DFT results

tetragonal ordered HgSe₀.₄Te₀.₆ in I4̄m2 by AM05+U -> lowest zone-center optical phonon frequency (negative if imaginary) 19.19 cm^-1
tetragonal C1 S2 Ti2 in I4/mmm, +2.25% shear, axes [110] and [001] by r2SCAN+rVV10 -> electronic density of states near the Fermi level (within about 0.2 eV) 0.238 states/eV per atom, energy difference ΔE with respect to the unstrained lattice 0.381 meV per atom, shear stress component 0.305 GPa
trigonal Co1 Ir1 P2 Tb1 in P3₂21 by PBE -> enthalpy of formation -0.95 eV/atom
monoclinic O8 Si1 Sn2 Ti1 in C2/m by PBE -> average distance from the Ti site to its 6 nearest neighbors 1.994 Å
Se4 W1 Zr1, nanosheet by PBE -> calculated band gap Eg 0.00 eV
SnSi3O8 in Immm by PBE0@PBE -> calculated direct gap Eg,dir 5.981 eV
PdPt3SiGe3 in Pm by PBEsol -> mass density 12.33 g cm⁻³, mean nearest-neighbour distance 2.464 Å, a-axis lattice constant 5.689 Å, b-axis length 3.660 Å, unit-cell edge length c 6.064 Å, β (conventional cell) 90.20 degrees
zinc-blende gallium monophosphide in F4̄3m, ε_[110] = +2%, uniaxial by PBEsol -> mass density 4.104 g cm⁻³, mean nearest-neighbour distance 2.358 Å, shortest Ga–neighbor distance in the first coordination shell 2.358 Å, largest Ga–ligand distance in the first coordination shell 2.373 Å, mean strain normal to the load axis -0.460 % [expt.: unstrained GaP (cubic, F-43m): density 4.138 g/cm³ (300 K)]
Mg3CdO4 in Pm-3m, +1% biaxial strain in the (110) plane by rev-vdW-DF2 -> calculated band gap Eg 1.11 eV
anatase titanium(IV) oxide in I4₁/amd, (100) in-plane biaxial strain of +1.5% by GFN1-xTB (tight binding) -> calculated direct gap Eg,dir 1.730 eV [expt.: unstrained TiO2 (anatase, I41/amd): smallest direct gap 3.98 eV (experiment quoted from earlier work)]
hexagonal ordered Hg₀.₅Cd₀.₅S in P6₃mc, +1.5% shear, axes [0001] and [112̄0] by PBEsol (remark: doubtful: the gap is so narrow that the bands may be crossed or inverted) -> calculated band gap Eg 0.12 eV
LiCa4GaAs4 in Cm, +1.6% uniaxial strain along [001] by PET-OMat-S (machine-learned potential) -> lowest zone-center optical phonon frequency (negative if imaginary) 77.51 cm^-1
orthorhombic Cd1 Se1 Te1 Zn1 in Pmm2, ε_[010] = +2%, uniaxial by PBEsol -> calculated band gap Eg 0.51 eV
monoclinic In1 N3 Sc1 Y1 in Cm, +4.5% shear, axes [001] and [010] by PET-OMat-S (machine-learned potential) -> energy difference ΔE with respect to the unstrained lattice 8.904 meV per atom, shear stress component 4.781 GPa
monoclinic LiGaCl₄ (lithium tetrachlorogallate) in C2/m, ε_[010] = +1.5%, uniaxial by PET-OMat-S+D3(BJ) (machine-learned potential) -> V/N 21.2 Å³ per atom
CdAuSb in P4/nmm by LDA -> total DOS at the Fermi energy 0.313 states/eV per atom
monoclinic Al3 B5 N8 in Cm, ε_[100] = +1%, uniaxial by PET-OMat-S (machine-learned potential) -> V/N 7.7 Å³ per atom
PdNiSi in P-62m by PET-OMat-S (machine-learned potential) -> V/N 12.7 Å³ per atom
ordered Sn₀.₅Ge₀.₅Se, nanosheet, biaxial in-plane strain ε = +1.5% by r2SCAN+rVV10 -> ionization potential (IP) 5.14 eV
monoclinic Ge1 N2 O1 Si1 in Cm, ε_[100] = -3%, uniaxial by PET-OMat-S (machine-learned potential) -> energy difference ΔE with respect to the unstrained lattice 6.061 meV per atom, applied uniaxial stress (σ > 0 for tension) -5.384 GPa
orthorhombic Ge2 N2 O1 in Cmc2₁ by rSCAN -> calculated band gap Eg 2.95 eV
trigonal As2 Cr1 Fe1 in P3̄m1 by PBE -> net magnetic moment μ 0.63 μB/atom
orthorhombic C2 Ge2 Si3 Sn1 in Pmm2 by PBEsol -> a-axis lattice constant 3.189 Å, b-axis length 3.782 Å, unit-cell edge length c 10.79 Å, mass density 4.750 g cm⁻³, mean nearest-neighbour distance 2.070 Å, shortest Ge–neighbor distance in the first coordination shell 2.356 Å
rhombohedral S4 Se3 Zn7 in R3m by r²SCAN -> calculated band gap Eg 2.01 eV
trigonal Ga1 N3 Y2 in P3m1 by PBEsol -> calculated direct gap Eg,dir 1.530 eV
SnHfO4 in Cmmm by PBEsol -> V/N 12.4 Å³ per atom
hexagonal I1 Nb1 P1 in P6̄m2, (0001) in-plane biaxial strain of +0.5% by LDA -> calculated band gap Eg 0.00 eV
trigonal Ge1 Pd1 Si1 in P31m by r²SCAN -> electronic density of states near the Fermi level (within about 0.2 eV) 0.373 states/eV per atom
tetragonal Fe1 In1 Mo1 in I4mm by PBEsol -> net magnetic moment μ 0.37 μB/atom
orthorhombic ordered TiCl₁.₅I₁.₅ in Amm2 by PBE+D3(BJ) -> enthalpy of formation -1.39 eV/atom
β-indium(II) selenide by PBEsol+D3(BJ) (remark: doubtful: it includes the strain energy of another functional's geometry) -> enthalpy of formation -0.41 eV/atom [expt.: InSe (phase not stated): formation enthalpy -28.2 kcal/mol (298 K, combustion calorimetry)]
B2 nickel monoaluminide in Pm3̄m, ε_[111] = -2%, uniaxial by EAM (force field) -> lowest zone-center optical phonon frequency (negative if imaginary) 319.5 cm^-1